{"formula": "orthorhombic silver chromium oxide Ag2CrO4", "sg": "#62", "xc": "r2SCAN", "calculated least direct gap [eV]": 1.57}
{"formula": "tetragonal copper zinc aluminum telluride CuZn2AlTe4", "sg": "#121", "xc": "HSE06", "calculated least direct gap [eV]": 2.15, "density [g/cm³]": 5.36, "energy above competing phases [meV/atom]": 1}
{"formula": "cubic cadmium beryllium telluride Cd3BeTe4", "sg": "#215", "xc": "HSE06", "calculated least direct gap [eV]": 2.10}
{"formula": "orthorhombic TbBS3", "sg": "#33", "xc": "HSE06", "remark": "4f levels left out", "calculated least direct gap [eV]": 3.36}
{"formula": "tetragonal ordered Cd0.5Zn0.5GeP2", "sg": "#82", "xc": "HSE06", "calculated least direct gap [eV]": 1.91}
{"formula": "rhombohedral BiSb3Te6", "sg": "#160", "xc": "HSE06", "calculated least direct gap [eV]": 0.54, "experiment": "BiSb3Te6 (alloy, R-3m): band gap = 0.17 eV (FTIR absorption edge)"}
{"formula": "inverse trirutile Mn2TeO6", "sg": "#136", "xc": "HSE06", "calculated least direct gap [eV]": 2.37}
{"formula": "rhombohedral calcium aluminum oxide Ca3Al2O6", "sg": "#166", "xc": "HSE06", "calculated least direct gap [eV]": 4.77, "density [g/cm³]": 2.96, "energy above competing phases [meV/atom]": 89, "experiment": "Ca3Al2O6 (β, Pa-3): density = 3.04 g/cm³"}
{"formula": "monoclinic mercury gold iodide HgAu3I3", "sg": "#12", "xc": "HSE06", "calculated least direct gap [eV]": 1.21}
{"formula": "orthorhombic Ag2GeSeS2", "sg": "#36", "xc": "HSE06+D3", "calculated least direct gap [eV]": 1.59, "calculated band gap with spin-orbit coupling [eV]": 1.58, "density [g/cm³]": 5.27, "energy above competing phases [meV/atom]": 20}
{"formula": "trigonal Ga2Mg2Se4S", "sg": "#164", "xc": "HSE06", "calculated least direct gap [eV]": 1.55}
{"formula": "rhombohedral strontium vanadium oxide Sr3V2O8", "sg": "#166", "xc": "PBE0", "calculated least direct gap [eV]": 6.36, "density [g/cm³]": 4.47, "energy above competing phases [meV/atom]": -70, "experiment": "band gap = 3.45 eV (powder, 295 K, UV-visible diffuse reflectance)"}
{"formula": "rhombohedral calcium titanium oxide Ca3Ti5O12", "sg": "#167", "xc": "r2SCAN+U", "calculated least direct gap [eV]": 1.48}
{"formula": "orthorhombic gadolinium scandium sulfide GdScS3", "sg": "#62", "xc": "HSE06", "calculated least direct gap [eV]": 2.90, "experiment": "band gap = 2.1 eV (optical band gap)"}
{"formula": "tetragonal ordered Mg0.4Hg0.2Zn0.4Se", "sg": "#119", "xc": "HSE06", "calculated least direct gap [eV]": 1.85, "calculated band gap with spin-orbit coupling [eV]": 1.74, "density [g/cm³]": 5.02, "energy above competing phases [meV/atom]": 15}
{"formula": "tetragonal ordered Mg0.5Hg0.25Cd0.25S", "sg": "#121", "xc": "HSE06", "calculated least direct gap [eV]": 2.59, "density [g/cm³]": 4.21, "energy above competing phases [meV/atom]": 14}
{"formula": "spinel Al2CdO4", "xc": "r2SCAN0", "calculated least direct gap [eV]": 5.72, "density [g/cm³]": 5.31, "energy above competing phases [meV/atom]": 26}
{"formula": "orthorhombic InAsO3", "sg": "#62", "xc": "r2SCAN", "calculated least direct gap [eV]": 2.73}
{"formula": "monoclinic indium aluminum arsenide InAl2As3", "sg": "#9", "xc": "HSE06", "calculated least direct gap [eV]": 2.04}
{"formula": "triclinic ordered In0.5Ga1.5O3", "sg": "#2", "xc": "HSE06", "calculated least direct gap [eV]": 3.85, "experiment": "In0.5Ga1.5O3 (alloy, monoclinic beta-Ga2O3 type (dominant), C2/m): band gap = 4.55 eV (film)"}
{"formula": "orthorhombic radium manganese sulfide RaMnS2", "sg": "#63", "xc": "HSE06", "calculated least direct gap [eV]": 2.98}
{"formula": "trirutile ZnSb2O6", "xc": "r2SCAN", "calculated least direct gap [eV]": 1.66, "experiment": "band gap = 3.35 eV (powder, UV-vis diffuse reflectance)"}
{"formula": "triclinic Mo2Ag2O7", "xc": "HSE06", "calculated least direct gap [eV]": 3.06, "experiment": "smallest direct gap = 2.71 eV (diffuse reflectance)"}
{"formula": "monoclinic Ca(BrO3)2·H2O", "sg": "#14", "xc": "r2SCAN", "calculated least direct gap [eV]": 4.87}